Simulation summary

As measured, unstrained MgCO3 (R-3c) has a volume of 9.32 Å³/atom (diffraction). We ran PET-MAD-S 1.6 (machine-learned potential) on trigonal MgCO3 (P321, no. 150) (-2% uniaxial strain along [0001]) and found that its volume per atom is 9 Å³ per atom.
We ran r2SCANh on hexagonal TiClI3 (P63mc, no. 186) and found that its calculated smallest direct gap is 2.857 eV.
When Rh2CdIn3 (Fmmm) is calculated with HSE06, the volume per atom is 21 Å³ per atom.
We ran PBEsol on hexagonal ZnZr2C (P63/mmc, no. 194) (remark: without LO-TO splitting) and found that its highest Γ-point phonon frequency is 573 cm^-1.
We ran PBEsol on InAl4As4Sb (Imm2) and found that its volume per atom is 25 Å³ per atom.
When tetragonal AlGaIn2Sb4 (I-4, no. 82) is calculated with r2SCAN, the m_h* (harmonic average over directions) is 0.086 m₀.
We ran DD-RSH-CAM on monoclinic LaAcNa2Se4 (P2/m, no. 10) (on the lattice of Na2AcYSe4) and found that its calculated smallest direct gap is 3.326 eV.
We ran optPBE-vdW on tetragonal PtCuSrGe2 (I-4m2, no. 119) and found that its density of states N(E) averaged over approximately E_F ± 0.2 eV is 0.492 states/eV per atom.
In the lab, GeSb2Te4 (alloy, R-3m) shows a highest zone-centre phonon of 172.5 cm⁻¹ (film, Raman scattering at 633 nm). When rhombohedral GeSb2Te4 (R3m, no. 160) (+2% biaxial strain in the (0001) plane, other dimensions held) is calculated with r2SCAN+rVV10 (remark: without LO-TO splitting), the highest Γ-point phonon frequency is 177 cm^-1.
When Ca2Li3Ga (Cm) (on the lattice of Ca2Au3Ga) is calculated with PBEsol, the density of states N(E) averaged over approximately E_F ± 0.2 eV is 0.653 states/eV per atom, the free-carrier plasma energy averaged over all directions is 3.024 eV and the directionally averaged resistivity–mean free path product is 19.12 10⁻¹⁶ Ω m².
When orthorhombic Co5Ta (Cmmm, no. 65) is calculated with MACE-MPA-0 (machine-learned potential), the volume per atom is 12 Å³ per atom.
We ran revTPSS on B2GaAl2N5 (I-4m2) and found that its calculated smallest direct gap is 3.034 eV.
When tetragonal AlMg2NaS4 (I-42m, no. 121) is calculated with r2SCAN+D3(BJ), the volume per atom is 22 Å³ per atom.
We ran PBEsol on monoclinic Sn2Si3Ge3 (Pm, no. 6) (+2% uniaxial strain along [001]) and found that its volume per atom is 25 Å³ per atom.
We ran PET-MAD-S 1.6 (machine-learned potential) on hexagonal BeLiAs (P63mc, no. 186) and found that its Hill-averaged shear modulus G_H is 64.37 GPa, its Hill-averaged Young's modulus is 146.8 GPa, its elastic stiffness c11 is 163.3 GPa, its elastic stiffness c12 is 37.39 GPa, its elastic stiffness c13 is 19.31 GPa and its elastic stiffness c33 is 138.2 GPa.
We ran r2SCAN on orthorhombic W3VN4 (Amm2, no. 38) and found that its density of states N(E) averaged over approximately E_F ± 0.2 eV is 0.501 states/eV per atom.
We ran PBEsol on orthorhombic Cd2Pt (Cmcm, no. 63) and found that its formation energy from the elements is -0.2 eV/atom.
When MnCo2Al3 (Cmmm) is calculated with HISS (remark: not the ground state), the calculated bandgap is 0.0 eV.
We ran r2SCAN on orthorhombic Sr3CaS4 (Cmmm, no. 65) and found that its formation energy from the elements is -2.5 eV/atom.
In experiments on unstrained InPd2Mn (Fm-3m), the ordered moment is 4.3 μB (powder, for Mn, neutron diffraction). We ran r2SCAN+SOC on L21 InPd2Mn (-0.75% biaxial strain in the (001) plane) and found that its density of states N(E) averaged over approximately E_F ± 0.2 eV is 0.418 states/eV per atom, its largest atomic spin magnetic moment is 4.185 μB and its maximum absolute m_orb over all atomic sites is 0.009 μB.
We ran r2SCAN on monoclinic Al2InAs2P (Pm, no. 6) and found that its lowest zone-centre optic mode frequency (negative when imaginary) is 56.26 cm^-1.
We ran PET-OMat-S (machine-learned potential) on MgHgZn2Se4 (P-4m2) (-1.5% biaxial strain in the (001) plane) and found that its lowest zone-centre optic mode frequency (negative when imaginary) is 29.54 cm^-1.
When tetragonal InAgSiSe4 (I-4, no. 82) is calculated with PBEsol, the lowest zone-centre optic mode frequency (negative when imaginary) is 47.23 cm^-1.
When rhombohedral BiTlS2 (R3m, no. 160) is calculated with HSE06, the ρ is 7.152 g cm⁻³, the mean nearest-neighbour distance is 2.886 Å, the unit-cell edge length a is 4.080 Å, the c-axis length is 23.07 Å and the S-site bond distance averaged over the first neighbor shell is 2.918 Å.